Simulation summary

PBEsol gives Sn at the Al position (14-fold site) in cubic Al2Fe (No. 227) (1 in 16) (remark: doubtful: the cells may be in different spin or electronic states, so their differences needn't come from the stated change) a density of states within about 0.4 eV of the Fermi energy of 0.644 states/eV per atom and a cell spin magnetic moment of 0.055 Bohr magnetons.
r2SCAN predicts that a neutral In vacancy in hexagonal InCaGe (No. 194) (36-atom cell) has a density of states within about 0.4 eV of the Fermi energy of 0.197 states/eV per atom.
optB88-vdW predicts that a neutral Hf vacancy (next to 5 Co, 7 Cr and 4 Hf) in HfCrCo (Amm2) (36-atom cell) has a density of states within about 0.4 eV of the Fermi energy of 1.157 states/eV per atom.
vdW-DF gives neutral S on the Sn site (site 2 of 4) in trigonal Sn4S3Se2Te3 (No. 156) (36-atom cell) a density of states within about 0.4 eV of the Fermi energy of 0.221 states/eV per atom.
r2SCAN predicts that Nb at the Hf position in tetragonal ordered Hf0.5Ti0.5Ag (No. 99) (1 in 8) has a density of states within about 0.4 eV of the Fermi energy of 0.550 states/eV per atom.
PBEsol predicts that a neutral Si-on-Ir antisite in IrNiGe2Si2 (R-3m) (24-atom cell) has a density of states within about 0.4 eV of the Fermi energy of 0.337 states/eV per atom.
vdW-DF2 gives tetragonal CoCu2Ba2O2S2 (No. 139) a density of states within about 0.4 eV of the Fermi energy of 0.468 states/eV per atom and a largest atomic spin magnetic moment of 1.905 Bohr magnetons. Experiment gives it an ordered moment of 4.5 μB (for Co, 5 K, powder neutron diffraction).
PBEsol+SOC gives monoclinic MnCuSrSe3 (No. 11) a density of states within about 0.4 eV of the Fermi energy of 0.398 states/eV per atom, a largest atomic spin magnetic moment of 3.673 Bohr magnetons and a maximum absolute m_orb over all atomic sites of 0.027 Bohr magnetons.
PBEsol gives monoclinic ZnRuSr2O6 (No. 12) a density of states within about 0.4 eV of the Fermi energy of 0.387 states/eV per atom, a spin polarization near EF of 65.02 % and a largest atomic spin magnetic moment of 1.060 Bohr magnetons.
r2SCAN predicts that tetragonal AuCo4Ru4 (No. 139) has a density of states within about 0.4 eV of the Fermi energy of 1.260 states/eV per atom.
r2SCAN gives neutral Ti on the Cu site in tetragonal AlCuTi4 (No. 123) (24-atom cell) a density of states within about 0.4 eV of the Fermi energy of 0.950 states/eV per atom.
PBEsol gives rhombohedral Pt4La3 (No. 148) a density of states within about 0.4 eV of the Fermi energy of 0.489 states/eV per atom.